Simulation summary

| Compound | Space group | Case | Theory | Result | experiment |
|---|---|---|---|---|---|
| monoclinic NaHgAsS3 | Cc, no. 9 | - | PET-MAD-S 1.6 (machine-learned potential) | shear modulus (Hill average) 12.73 GPa; Young's modulus (Hill average) 32.65 GPa; Poisson's ratio (Hill average) 0.282; longitudinal speed of sound in a polycrystal 3.018 km/s; transverse speed of sound in a polycrystal 1.663 km/s; elastic Debye temperature 192.1 K | - |
| rhombohedral MnCoFe6 intermetallic | R-3m, no. 166 | - | MEAM (force field) | shear modulus (Hill average) 81.60 GPa; Young's modulus (Hill average) 211.5 GPa; elastic constant C11 310.4 GPa; elastic constant C12 117.4 GPa; elastic constant C13 89.30 GPa; elastic constant C33 342.1 GPa | - |
| Hg2SeS | P-4m2 | - | GGA-PBEsol | shear modulus (Hill average) 14.16 GPa; Young's modulus (Hill average) 39.16 GPa; elastic constant C11 81.69 GPa; elastic constant C12 35.08 GPa; elastic constant C13 50.55 GPa; elastic constant C33 66.12 GPa | - |
| rock-salt VC | Fm-3m | - | PET-OMAD-S (machine-learned potential) | shear modulus (Hill average) 177.5 GPa; Young's modulus (Hill average) 440.6 GPa; elastic constant C11 587.2 GPa; elastic constant C12 131.8 GPa; elastic constant C44 150.1 GPa; Poisson's ratio (Hill average) 0.241 | shear modulus 159 GPa, Young's modulus 421.69 GPa (293 K), Poisson's ratio 0.22 (cubic) |
| tetragonal bismuth oxyselenide (Bi2O2Se) | I4/mmm, no. 139 | - | PW91 | shear modulus (Hill average) 24.53 GPa; Young's modulus (Hill average) 66.25 GPa; elastic constant C11 141.9 GPa; elastic constant C12 62.86 GPa; elastic constant C13 38.30 GPa | Young's modulus 59.9 GPa |
| rhombohedral Mo6SbTe8 | R-3, no. 148 | - | PET-OMAD-S (machine-learned potential) | shear modulus (Hill average) 19.57 GPa; Young's modulus (Hill average) 52.41 GPa; elastic constant C11 69.55 GPa; elastic constant C12 38.26 GPa; elastic constant C13 34.34 GPa; elastic constant C33 163.3 GPa | - |
| tetragonal Pd8PI | P-4, no. 81 | - | PET-MAD-S 1.6 (machine-learned potential) | shear modulus (Hill average) 32.35 GPa; Young's modulus (Hill average) 89.05 GPa; elastic constant C11 166.0 GPa; elastic constant C12 114.1 GPa; elastic constant C13 100.5 GPa; elastic constant C33 132.7 GPa | - |
| hexagonal Ge3C | P63mc, no. 186 | - | GFN1-xTB (tight binding) | shear modulus (Hill average) 33.32 GPa; Young's modulus (Hill average) 89.32 GPa; elastic constant C11 125.1 GPa; elastic constant C12 81.18 GPa; elastic constant C13 58.31 GPa; elastic constant C33 201.3 GPa | - |
| monoclinic indium gallium aluminum phosphide (InGa4AlP6) | Cm, no. 8 | - | PET-OMat-S (machine-learned potential) | shear modulus (Hill average) 44.49 GPa; Young's modulus (Hill average) 110.8 GPa | - |
| wurtzite aluminum arsenide | P63mc, no. 186 | - | GGA-PBEsol | shear modulus (Hill average) 38.00 GPa; Young's modulus (Hill average) 97.02 GPa; elastic constant C11 128.4 GPa; elastic constant C12 50.69 GPa; elastic constant C13 36.53 GPa | AlAs (F-43m): shear modulus 42.4 GPa, Young's modulus 116 GPa |
| trigonal ordered Hg0.25Zn0.75Se | P3m1, no. 156 | - | PET-OMat-S+D3(BJ) (machine-learned potential) | shear modulus (Hill average) 21.92 GPa; Young's modulus (Hill average) 58.31 GPa; elastic constant C11 83.73 GPa; elastic constant C12 44.08 GPa; elastic constant C13 37.59 GPa; elastic constant C33 110.5 GPa | - |
| CaV2O6 | Fm-3m | on the lattice of CaTa2O6 | GGA-PBE | shear modulus (Hill average) 66.31 GPa; Young's modulus (Hill average) 155.4 GPa; elastic constant C11 158.8 GPa; elastic constant C12 38.81 GPa; elastic constant C44 70.88 GPa; largest spin moment on one atom 0.141 μB | - |
| Sr3Ir2S7 | C2/m | - | PET-OMat-S (machine-learned potential) | shear modulus (Hill average) 15.06 GPa; Young's modulus (Hill average) 41.78 GPa; Poisson's ratio (Hill average) 0.387; longitudinal speed of sound in a polycrystal 3.875 km/s; transverse speed of sound in a polycrystal 1.662 km/s; elastic Debye temperature 199.2 K | - |
| hexagonal magnesium indium oxide (Mg2In2O5) | P63/mmc, no. 194 | - | GGA-PBE | shear modulus (Hill average) 43.80 GPa; Young's modulus (Hill average) 117.8 GPa; elastic constant C11 198.8 GPa; elastic constant C12 131.9 GPa; elastic constant C13 73.84 GPa | - |
| monoclinic cadmium zinc tungsten oxide (CdZnW2O8) | P2, no. 3 | - | CHGNet 0.3.0 (machine-learned potential) | shear modulus (Hill average) 25.96 GPa; Young's modulus (Hill average) 72.19 GPa; Poisson's ratio (Hill average) 0.391; longitudinal speed of sound in a polycrystal 4.394 km/s; transverse speed of sound in a polycrystal 1.862 km/s; elastic Debye temperature 270.4 K | - |
| tetragonal manganese zinc gallium carbide (Mn6ZnGaC2) | P4/mmm, no. 123 | - | MACE-MPA-0 (machine-learned potential) | shear modulus (Hill average) 85.99 GPa; Young's modulus (Hill average) 218.2 GPa; elastic constant C11 275.0 GPa; elastic constant C12 98.59 GPa; elastic constant C13 97.63 GPa; elastic constant C33 275.7 GPa | - |
| ScTaInC | P-6m2 | - | PET-OMat-S (machine-learned potential) | shear modulus (Hill average) 72.86 GPa; Young's modulus (Hill average) 180.8 GPa; elastic constant C11 233.2 GPa; elastic constant C12 76.28 GPa; elastic constant C13 54.13 GPa; elastic constant C33 215.5 GPa | - |
| trigonal calcium indium arsenide (CaInAs) | P3m1, no. 156 | - | GGA-PBE | shear modulus (Hill average) 20.40 GPa; Young's modulus (Hill average) 51.43 GPa; elastic constant C11 71.76 GPa; elastic constant C12 23.14 GPa; elastic constant C13 22.93 GPa | - |
| zinc oxide (ZnO) | - | - | GGA-PBE | shear modulus (Hill average) 41.08 GPa; Young's modulus (Hill average) 111.4 GPa; elastic constant C11 188.3 GPa; elastic constant C12 107.4 GPa; elastic constant C13 93.72 GPa | shear modulus 45.6 GPa (polycrystal, 298 K), Young's modulus 116 GPa (ceramic, 298 K, 1.8% porosity), C11 209.7 GPa (single crystal, 300 K), C12 121.1 GPa (zincite, single crystal, 298 K), C13 106.1 GPa (300 K) |
| hexagonal La2O3 | P-3m1 | - | GGA-PBE | shear modulus (Hill average) 36.79 GPa; Young's modulus (Hill average) 99.66 GPa; elastic constant C11 197.4 GPa; elastic constant C12 118.5 GPa; elastic constant C13 77.97 GPa | - |
| orthorhombic titanium tantalum silicide (Ti3TaSi4) | Pmmm, no. 47 | - | MACE-MPA-0 (machine-learned potential) | shear modulus (Hill average) 57.74 GPa; Young's modulus (Hill average) 153.3 GPa | - |
| orthorhombic indium gallium antimonide (In2GaSb3) | Imm2, no. 44 | lattice parameters set to In2AlSb3 values | GGA-PBEsol | shear modulus (Hill average) 23.36 GPa; Young's modulus (Hill average) 59.60 GPa; Poisson's ratio (Hill average) 0.276; longitudinal speed of sound in a polycrystal 3.658 km/s; transverse speed of sound in a polycrystal 2.036 km/s; elastic Debye temperature 211.2 K | - |
| monoclinic tantalum tungsten boride (Ta6WB7) | C2/m, no. 12 | - | MACE-MPA-0 (machine-learned potential) | shear modulus (Hill average) 209.7 GPa; Young's modulus (Hill average) 520.4 GPa; Poisson's ratio (Hill average) 0.241; longitudinal speed of sound in a polycrystal 6.789 km/s; transverse speed of sound in a polycrystal 3.967 km/s; elastic Debye temperature 572.5 K | - |
| hexagonal cadmium sulfide (CdS) | P63mc, no. 186 | lattice parameters set to CdSe values | PET-OMAD-S (machine-learned potential) | shear modulus (Hill average) 19.19 GPa; Young's modulus (Hill average) 48.11 GPa; elastic constant C11 59.35 GPa; elastic constant C12 21.51 GPa; elastic constant C13 16.36 GPa; elastic constant C33 65.27 GPa | unstrained CdS (B4 (α-ZnS type), P63mc): C11 84.31 GPa (300 K); unstrained CdS (hexagonal, P63mc): shear modulus 15 GPa (polycrystal, 293 K), Young's modulus 42 GPa (polycrystal, 293 K), C12 58.1 GPa (single crystal), C13 47.5 GPa (single crystal, 298 K), C33 93.79 GPa (single crystal) |